Simulation summary

When HfPtCu (Pnma) is calculated with r2SCAN meta-GGA, the formation energy from the elements is -0.81 eV atom⁻¹.
We ran r2SCAN meta-GGA on FeNi2Al3As2 (Pc) and found that its volumetric mass density is 4.83 g/cm3, its energy relative to competing phases is 353 meV per atom, its E_coh is 3.99 eV atom⁻¹ and its Fermi-level density of states is 0.35 per eV per atom.
When ZrNb2Fe4Ni (R3m) is calculated with r2SCAN meta-GGA, the maximum atomic magnetic moment μ_max is 2.49 Bohr magnetons, the spontaneous magnetization is 0.00 T, the abs(P(E_F)) is 0.00 % and the energy change from FM to the most stable non-FM ordering is -84.9 meV per magnetic atom.
We ran r2SCAN meta-GGA on Ba2SnO3 (P-3) and found that its volumetric mass density is 5.82 g/cm3, its energy relative to competing phases is 25 meV per atom and its E_coh is 5.07 eV atom⁻¹.
We ran r2SCAN+rVV10 on MnCrVS3 (P6322) and found that its shear modulus of elasticity is 44 GPa and its Young's modulus is 115 GPa.
We ran r2SCAN meta-GGA on Co2Pd7Te6 (C2) and found that its bulk modulus K is 79 GPa.
When Ni2Ga2O5 (P-1) is calculated with r2SCAN+U (remark: the magnetic order is undecided), the maximum atomic magnetic moment μ_max is 1.68 Bohr magnetons, the spontaneous magnetization is 0.13 T and the energy change from FM to the most stable non-FM ordering is -58.8 meV per magnetic atom.
When Cr2Si (P31m) is calculated with r2SCAN meta-GGA, the volumetric mass density is 5.71 g/cm3, the energy relative to competing phases is 68 meV per atom, the E_coh is 4.01 eV atom⁻¹ and the Fermi-level density of states is 0.45 per eV per atom.
When CuZn3Ti4N8 (P1) is calculated with r2SCAN meta-GGA, the calculated energy gap is 0.22 eV.
We ran r2SCAN+rVV10 on Ni2Sb2Se5 (P3m1) and found that its maximum atomic magnetic moment μ_max is 1.24 Bohr magnetons, its spontaneous magnetization is 0.00 T and its abs(P(E_F)) is 0.00 %.
When CaZn2CoTe4 (P3m1) is calculated with r2SCAN meta-GGA, the maximum atomic magnetic moment μ_max is 2.05 Bohr magnetons and the abs(P(E_F)) is 19 %.
When LaGaTcO5 (Pbam) is calculated with r2SCAN meta-GGA, the volumetric mass density is 6.43 g/cm3, the energy relative to competing phases is -42 meV per atom and the E_coh is 5.94 eV atom⁻¹.
We ran r2SCAN+rVV10 on MoTcBr7 (R-3m) and found that its volumetric mass density is 4.41 g/cm3, its energy relative to competing phases is 227 meV per atom and its E_coh is 2.99 eV atom⁻¹.
We ran HSE06 hybrid DFT on BaGeO2 (Cmcm) and found that its formation energy from the elements is -2.15 eV atom⁻¹.
When α-Cr2O3 is calculated with DFT (PBEsol), the magnetic moment per atom is 0.00 μB per atom.
We ran r2SCAN meta-GGA on RhRu2O6 (P21/c) and found that its formation energy from the elements is -1.13 eV atom⁻¹.
When Mg2MnVO4 (P2/m) is calculated with r2SCAN+U, the magnetic moment per atom is 0.00 μB per atom.
We ran r2SCAN meta-GGA on Th2HfO6 (P-3m1) and found that its formation energy from the elements is -3.98 eV atom⁻¹.
We ran r2SCAN+U on Cu2Co5O8 (P-3m1) and found that its formation energy from the elements is -1.01 eV atom⁻¹.
We ran r2SCAN+U on SrLaCrTcO6 (P21) and found that its calculated E_g^dir is 1.60 eV.
We ran r2SCAN meta-GGA on MnFeSi5 (P21/m) and found that its formation energy from the elements is -0.15 eV atom⁻¹.
We ran r2SCAN meta-GGA on CuIn2GeO6 (C2/c) and found that its maximum atomic magnetic moment μ_max is 0.68 Bohr magnetons, its spontaneous magnetization is 0.00 T and its energy change from FM to the most stable non-FM ordering is -1 meV per magnetic atom.
We ran r2SCAN meta-GGA on YW4B (P21/m) (remark: the magnetic order is undecided) and found that its maximum atomic magnetic moment μ_max is 0.16 Bohr magnetons, its spontaneous magnetization is 0.02 T, its abs(P(E_F)) is 14 % and its energy change from FM to the most stable non-FM ordering is 0.0 meV per magnetic atom.
We ran r2SCAN+U+rVV10 on Cs4MnCl6 (R-3c) (remark: the magnetic order is undecided) and found that its magnetic moment per atom is 0.00 μB per atom.
When Ag2ZnSnS3 (Pm) is calculated with r2SCAN+rVV10, the calculated energy gap is 0.00 eV.
We ran r2SCAN meta-GGA on YAl4N5 (Cmmm) and found that its V/N is 10.3 Å³/atom.
We ran r2SCAN meta-GGA on NbZn (P4/mmm) and found that its volumetric mass density is 8.28 g/cm3, its E_coh is 4.07 eV atom⁻¹ and its Fermi-level density of states is 0.431 per eV per atom.
We ran HSE06 hybrid DFT on Al4GeO8 (Cmm2) and found that its magnetic moment per atom is 0.00 μB per atom.
When Sn4As2Se (R-3m) is calculated with r2SCAN+rVV10, the formation energy from the elements is -0.13 eV atom⁻¹.
We ran r2SCAN meta-GGA on LaAlSi (I41md) and found that its bulk modulus K is 82 GPa.
Experimentally, ZrO2 (P21/c) has a volume of 11.74 Å³/atom (diffraction). When ZrO2 (P-6) (NM calculation) is calculated with r2SCAN meta-GGA, the V/N is 10.1 Å³/atom.
When Ba2Cu2Se3 (Imm2) is calculated with r2SCAN meta-GGA, the formation energy from the elements is -1.38 eV atom⁻¹.